Q: What does DFT (r2SCAN) give for tetragonal LaNi2P2 in I4/mmm (+2% biaxial strain in the (001) plane)?
A: The e-ph resistivity at 300 K (I ∥ ab) is 50.51 μΩ cm, the e-ph resistivity at 300 K (I ∥ c) is 29.63 μΩ cm, the electron-phonon coupling constant λ is 0.689 and the electron mean free path at 300 K is 5.185 nm.
In the lab, unstrained LaNi2P2 (I4/mmm) shows a resistivity of 152 μΩ cm (polycrystal, 300 K, four-probe ac).

Task: estimate the DFT (r2SCAN) result for V2C in P-31m.
Answer: e-ph resistivity at 300 K (I ∥ ab) 43.02 μΩ cm, e-ph resistivity at 300 K (I ∥ c) 28.28 μΩ cm, electron-phonon coupling constant λ 0.280 and electron mean free path at 300 K 5.140 nm

Q: What does DFT (r2SCAN) give for Zr2ZnGa3 in R-3m?
A: The e-ph resistivity at 300 K (I ∥ ab) is 29.03 μΩ cm, the e-ph resistivity at 300 K (I ∥ c) is 33.77 μΩ cm, the electron-phonon coupling constant λ is 0.166 and the electron mean free path at 300 K is 8.002 nm.

Task: estimate the DFT (r2SCAN) result for LaScAsTe in R3m.
Answer: e-ph resistivity at 300 K (I ∥ ab) 50.53 μΩ cm, e-ph resistivity at 300 K (I ∥ c) 194.9 μΩ cm, electron-phonon coupling constant λ 0.385 and electron mean free path at 300 K 3.747 nm

Q: What does DFT (PBEsol) give for hexagonal ordered TaAs0.4P0.6 in P-6m2 (remark: doubtful)?
A: The e-ph resistivity at 300 K (I ∥ ab) is 28.88 μΩ cm, the e-ph resistivity at 300 K (I ∥ c) is 13.87 μΩ cm, the electron-phonon coupling constant λ is 0.071 and the electron mean free path at 300 K is 27.02 nm.

Q: What does DFT (r2SCAN) give for hexagonal YZr2B6 in P6/mmm?
A: The e-ph resistivity at 300 K (I ∥ ab) is 7.459 μΩ cm, the e-ph resistivity at 300 K (I ∥ c) is 9.252 μΩ cm, the electron-phonon coupling constant λ is 0.224 and the electron mean free path at 300 K is 20.37 nm.

Task: estimate the DFT (PBEsol) result for hexagonal YCd2 in P6/mmm.
Answer: e-ph resistivity at 300 K (I ∥ ab) 28.39 μΩ cm, e-ph resistivity at 300 K (I ∥ c) 21.48 μΩ cm, electron-phonon coupling constant λ 0.541 and electron mean free path at 300 K 5.075 nm

Q: What does DFT (PBEsol) give for orthorhombic Al2Ru in Pmmm?
A: The e-ph resistivity at 300 K (I ∥ ab) is 7.393 μΩ cm, the e-ph resistivity at 300 K (I ∥ c) is 14.11 μΩ cm, the electron-phonon coupling constant λ is 0.121 and the electron mean free path at 300 K is 29.37 nm.